Calculated properties

## Pb$_5$CdS$_6$(100) (C2/m), 10.1 Å thick film
DFT-HSE06 results
computed energy band gap: 1.56 eV

## SrSnO$_3$ (Cmcm), bismuth-for-tin substitution (Bi$_{\mathrm{Sn}}$), sublattice concentration 1/6
DFT-r2SCAN results
ΔE$_{sub}$: 2.95 eV

## AuCuInSn$_3$ (P3m1), neutral gold vacancy (V$_{\mathrm{Au}}$) (next to 1 Au, 1 In and 6 Sn), relative to the pure elements, supercell of 36 atoms
r²SCAN+SOC results
remark: doubtful: it includes the strain energy of another functional's geometry
defect formation energy: 0.73 eV

## AsS$_2$ (P2$_1$)
HSE06+D3 results
cell length a: 7.247 Å
cell length b: 10.22 Å
cell parameter along the c axis: 8.042 Å
β (conventional cell): 106.5 degrees
experimental value: a = 7.916, b = 9.937, c = 7.118 Å (on the paper's own axes)

## Fe$_4$RhPd$_4$(100) (I4/mmm), 7.9 Å thick film
PBEsol+DMFT results
maximum long-time d-shell magnetic moment in the paramagnetic phase: 2.827 μ_B
instantaneous d-shell moment (maximum over sites): 2.967 μ_B

## K2H2FeOF5 (C2/c), Ca substituting for K, 1 in 8
r²SCAN+rVV10 results
ΔE$_{sub}$: -2.61 eV

## HfSn$_3$S$_2$Se$_6$ (Pm), arsenic-for-sulfur substitution (As$_{\mathrm{S}}$) (next to 1 Hf and 2 Sn), sublattice concentration 1/4
HSE06+D3(BJ) results
remark: doubtful: it includes the strain energy of another functional's geometry
ΔE$_{sub}$: 2.33 eV

## Au$_4$Al (P2$_1$3)
DFT-r2SCAN results
cell length a: 6.977 Å
crystallographic density D$_x$: 15.93 g cm⁻³
average distance from each atom to its closest neighbor: 2.679 Å
minimum interatomic distance: 2.602 Å
experimental value: a = 6.92 Å (β', cP20); Au4Al (cubic, P4132): density = 16.2 g/cm³

## YSi (Cmcm)
MACE-MPA-0 (machine-learned potential) results
mean atomic volume: 21.9 Å³ per atom

## SnC$_3$Si$_{12}$ (Fmm2)
DFT-PBEsol results
remark: doubtful: the cell and its end members may not have kept one structure
ΔE$_{mix}$ vs. P$\bar{4}$m2 CSi$_3$ and P$\bar{4}$m2 SnSi$_3$: 87.25 meV per atom

## Sc3Al3N2O6 (C2/m), Y substituting for Sc (4-fold site), 1 in 6
DFT-r2SCAN results
cell length a: 10.33 Å
cell length b: 5.969 Å
cell parameter along the c axis: 6.053 Å
doped-site bond distance d$_{avg}$, averaged over the 4 nearest neighbours: 2.125 Å
per-atom volume change ΔV/V$_0$: 2.163 %

## SnBi$_4$S$_7$ (P$\bar{3}$m1), phosphorus-for-sulfur substitution (P$_{\mathrm{S}}$) (site 2 of 4), sublattice concentration 1/21
TASK results
computed widest DOS gap near the Fermi level E$_F$: 0.691 eV
computed highest occupied to lowest unoccupied eigenvalue gap: 0.209 eV

## PtPdNi$_6$ (P4/mmm), indium-for-palladium substitution (In$_{\mathrm{Pd}}$), sublattice concentration 1/4
DFT-PBEsol results
ΔE$_{sub}$: -0.24 eV

## ZrIr$_2$In(100) (I4/mmm), 8.6 Å thick film
DFT-r2SCAN results
E$_{vac}$ − E$_F$: 4.17 eV

## Na3CrO4 (I-42m), (100) surface, 10.0 Å film
DFT-r2SCAN results
density of states within about 0.2 eV of the Fermi energy: 0.306 states/eV per atom
spin polarisation in the vicinity of the Fermi level: 100 %
largest single-site spin moment (m$_{max}$): 1.070 μ_B

## Pd$_2$CuIn$_4$(10$\bar{1}$1) (R$\bar{3}$m), 3.6 Å thick film
DFT-r2SCAN results
average distance from each atom to its closest neighbor: 2.642 Å
film thickness measured between the outermost atomic centers: 1.965 Å
minimum interatomic distance: 2.620 Å